DFT (r2SCAN) gives La₂Rh₂In (P4/mbm) a ρ_calc of 8.490 g cm⁻³, a mean nearest-neighbour distance of 2.910 angstrom, a lattice parameter a of 7.685 angstrom, a lattice parameter c of 3.964 angstrom and a mean distance between the indium site and the 4 closest atoms of 2.987 angstrom.
DFT (PBE) gives an atomically thin sheet of SnPtSe₄ a lattice parameter a of 6.566 angstrom, a cell length b of 7.601 angstrom, a mean nearest-neighbour distance of 2.560 angstrom and a z_max − z_min of the atomic positions of 3.019 angstrom.
PBE+D3(BJ) gives zinc-blende BP a shear modulus (VRH average) of 168.9 GPa, a Young's modulus (Voigt–Reuss–Hill average) of 381.2 GPa, a stiffness matrix element C11 of 352.5 GPa, a stiffness matrix element C12 of 80.18 GPa and a stiffness matrix element C44 of 195.1 GPa. As measured, it has a shear modulus of 136 GPa, a Young's modulus of 324 GPa, a C11 of 354 GPa (single crystal, picosecond interferometry at room temperature), a C12 of 100 GPa (zincblende, 298 K, Brillouin scattering) and a C44 of 160 GPa (293 K).
PBE+D3(BJ) gives ordered Cd₀.₂₅Hg₀.₇₅Br₂ (P4̄2m) a hole effective mass (harmonic mean over directions) of 0.657 m0.
SevenNet-0 (machine-learned potential) gives ReMoO₆ (P4mm) a cell volume per atom of 14.2 Å³ per atom.
PBE+D3(BJ) predicts that Mo2SSe2Te (Cm) (+1.2% uniaxial strain along [001]) has a cell volume per atom of 20.3 Å³ per atom.
DFT (r2SCAN) gives an atomically thin sheet of CoC₂N₂S₂ (uniaxial strain of +6% in the sheet plane, transverse to the shortest primitive vector) a highest spin magnetic moment among all atomic sites of 2.557 μ_B.
DFT (PBEsol) gives Ni₇Ru (Im3̄m) a ρ_calc of 9.697 g cm⁻³, a mean nearest-neighbour distance of 2.424 angstrom, a lattice parameter a of 5.597 angstrom and a mean distance between the nickel site and the 8 closest atoms of 2.424 angstrom.